DFT results

With DFT (PBEsol), we obtain for tetragonal Zr₂CN (space group P4/mmm) a density of states within about 0.2 eV of the Fermi level of 0.249 states/eV per atom and a mean Fermi velocity of 7.997 10⁵ m/s.
Calculations on orthorhombic PdPtSn₂ (space group Pmn2₁) ([010]–[100] shear strain: +1.5%) with revPBE yield a density of states within about 0.2 eV of the Fermi level of 0.280 states/eV per atom, an energy relative to the unstrained cell of 0.993 meV/atom and a shear stress of 1.025 GPa.
With vdW-DF, we obtain for cubic MoAg₆ (space group Fm3̄m) (at the lattice parameters of MoHg₆) a density of states within about 0.2 eV of the Fermi level of 0.438 states/eV per atom, a spin polarisation near the Fermi level of -6.59 % and a largest spin moment on one atom of 3.314 μB.
With LDA (VWN), we obtain for tetragonal GeZn₂PSb (space group P4mm) (at 6 gigapascals) a density of states within about 0.2 eV of the Fermi level of 0.354 states/eV per atom.
With DFT (PBEsol), we obtain for Au (space group Fm-3m) a density of states within about 0.2 eV of the Fermi level of 0.284 states/eV per atom, a mean Fermi velocity of 13.38 10⁵ m/s and a melting point of 1115 K. When it is measured, the melting point is 1336 K (99.9% Au).
Calculations on trigonal PtNiCuAl₃ (space group P3m1) (at the lattice parameters of CoNiCuAl₃) with TPSS yield a density of states within about 0.2 eV of the Fermi level of 0.225 states/eV per atom.
With DFT (PBEsol), we obtain for CaCu5-type LaCo₅ a density of states within about 0.2 eV of the Fermi level of 1.588 states/eV per atom, a spin polarisation near the Fermi level of -79.88 % and a largest spin moment on one atom of 1.449 μB. As measured, it has an ordered moment of 1.6 μB (for Co, 293 K, time-of-flight neutron powder diffraction).
With MS2, we obtain for hexagonal NbS (space group P6̄m2) a density of states within about 0.2 eV of the Fermi level of 0.626 states/eV per atom and a mean Fermi velocity of 5.832 10⁵ m/s.
With AM05+SOC, we obtain for rocksalt TiN (space group Fm3̄m) a density of states within about 0.2 eV of the Fermi level of 0.416 states/eV per atom and a mean Fermi velocity of 7.173 10⁵ m/s.
Calculations on rhombohedral ScYTi₂O₆ (space group R32) (at 4.5 gigapascals) with WC yield a density of states within about 0.2 eV of the Fermi level of 0.424 states/eV per atom, a spin polarisation near the Fermi level of 62.62 % and a largest spin moment on one atom of 0.578 μB.
With DFT (PBE), we obtain for Ru2Pt (space group Immm) a density of states within about 0.2 eV of the Fermi level of 0.823 states/eV per atom, a mean Fermi velocity of 4.835 10⁵ m/s, a Drude plasma energy (mean over directions) of 6.816 eV and a resistivity times mean free path, ρλ (mean over directions) of 6.346 10⁻¹⁶ Ω m².
With DFT (PBE), we obtain for tetragonal Si (space group I4/mmm) (input structure in space group I4/mmm) a density of states within about 0.2 eV of the Fermi level of 0.403 states/eV per atom, a mean Fermi velocity of 17.67 10⁵ m/s and an energy relative to the diamond structure of 476.1 meV/atom.
Calculations on half-Heusler ErNiSb (space group F-43m) (-2.25% biaxial strain in the (001) plane, other dimensions held) with DFT (PBEsol) (remark: doubtful) yield a density of states within about 0.2 eV of the Fermi level of 1.504 states/eV per atom and a spin polarisation near the Fermi level of -83.11 %.
With DFT (PBEsol), we obtain for CuPt-ordered In₂AsSb (under biaxial strain of -1.6% in the (112̄0) plane) (remark: doubtful) a density of states within about 0.2 eV of the Fermi level of 0.034 states/eV per atom.
Calculations on orthorhombic CuInSn₂O₆ (space group Pmm2) (ε_[001] = +2.4%, uniaxial) with AM05 yield a density of states within about 0.2 eV of the Fermi level of 0.239 states/eV per atom, a spin polarisation near the Fermi level of -69.68 % and a largest spin moment on one atom of 0.187 μB.
Calculations on hexagonal VMoN₂ (space group P6₃/mmc) (at the lattice parameters of MnMoN₂) with DFT (LDA) yield a density of states within about 0.2 eV of the Fermi level of 0.428 states/eV per atom.
With r2SCAN+rVV10, we obtain for orthorhombic Mn₃C (space group Cmcm) (at 6 gigapascals) (remark: doubtful) a density of states within about 0.2 eV of the Fermi level of 1.004 states/eV per atom.
With PW91, we obtain for hexagonal Ti₃Ni₃GeSi₂ (space group P6̄2m) (at 12 gigapascals) a density of states within about 0.2 eV of the Fermi level of 0.591 states/eV per atom.
With DFT (PBE), we obtain for orthorhombic ZrTi₃Si₂Ge₂ (space group Pmm2) (at 12 gigapascals) a density of states within about 0.2 eV of the Fermi level of 0.544 states/eV per atom.
Calculations on Fe2NCl (space group P3m1) (on the lattice of Co2NCl) with DFT (PBEsol) yield a density of states within about 0.2 eV of the Fermi level of 0.961 states/eV per atom, a mean Fermi velocity of 1.834 10⁵ m/s, a spin polarisation near the Fermi level of -20.59 % and a largest spin moment on one atom of 2.642 μB.
With PBE+SOC, we obtain for B2 RhAl (space group Pm3̄m) a density of states within about 0.2 eV of the Fermi level of 0.246 states/eV per atom and a mean Fermi velocity of 5.343 10⁵ m/s.
Calculations on tetragonal PbSiGe₂ (space group P4̄m2) ((001) plane strained biaxially by +1%, remaining dimensions unchanged) with rev-vdW-DF2 yield a density of states within about 0.2 eV of the Fermi level of 0.123 states/eV per atom, an energy relative to the unstrained cell of 1.865 meV/atom and a mean in-plane stress, positive in tension of 1.099 GPa.
With DFT (r2SCAN), we obtain for PbZnSTe (space group P4/mmm) (at 1 GPa) a density of states within about 0.2 eV of the Fermi level of 0.280 states/eV per atom and a mean Fermi velocity of 5.830 10⁵ m/s.
Calculations on Mn2PI (space group P-6m2) with WC (remark: not the ground state) yield a density of states within about 0.2 eV of the Fermi level of 0.774 states/eV per atom, a mean Fermi velocity of 2.805 10⁵ m/s, a spin polarisation near the Fermi level of -8.30 % and a largest spin moment on one atom of 3.536 μB.
Calculations on tetragonal Hf₄ZrN₅ (space group I4/m) ((001) plane strained biaxially by +1.6%, remaining dimensions unchanged) with DFT (r2SCAN) yield a density of states within about 0.2 eV of the Fermi level of 0.311 states/eV per atom, an energy relative to the unstrained cell of 12.30 meV/atom and a mean in-plane stress, positive in tension of 10.52 GPa.
With DFT (r2SCAN), we obtain for cubic Co₃LaB (space group Pm3̄m) a density of states within about 0.2 eV of the Fermi level of 0.484 states/eV per atom, a spin polarisation near the Fermi level of -74.93 % and a largest spin moment on one atom of 0.411 μB.
With DFT (PBEsol), we obtain for hexagonal ScTaN₂ (space group P6₃/mmc) a density of states within about 0.2 eV of the Fermi level of 0.019 states/eV per atom.
Calculations on BAlNSb (space group R3m) (at 4 GPa) with rSCAN yield a density of states within about 0.2 eV of the Fermi level of 0.180 states/eV per atom.
With DFT (PBE), we obtain for MgCu2-type ScAl₂ (at 2.5 gigapascals) a density of states within about 0.2 eV of the Fermi level of 0.605 states/eV per atom.
With DFT (r2SCAN), we obtain for trigonal SnZnO₂ (space group P3m1) (at 12 gigapascals) a density of states within about 0.2 eV of the Fermi level of 0.154 states/eV per atom, a mean Fermi velocity of 4.706 10⁵ m/s and an enthalpy relative to the R-3m structure of -48.68 meV/atom.
Calculations on CoPdNi (space group P3m1) with DFT (PBE) yield a density of states within about 0.2 eV of the Fermi level of 1.267 states/eV per atom, a mean Fermi velocity of 2.915 10⁵ m/s, a spin polarisation near the Fermi level of -72.84 %, a largest spin moment on one atom of 1.863 μB, a Drude plasma energy (mean over directions) of 6.199 eV and a Drude plasma energy (in the basal plane) of 6.562 eV.
With DFT (PBEsol), we obtain for trigonal Mn₃HgSTe₃ (space group P3m1) a density of states within about 0.2 eV of the Fermi level of 0.369 states/eV per atom, a spin polarisation near the Fermi level of -39.72 % and a largest spin moment on one atom of 4.355 μB.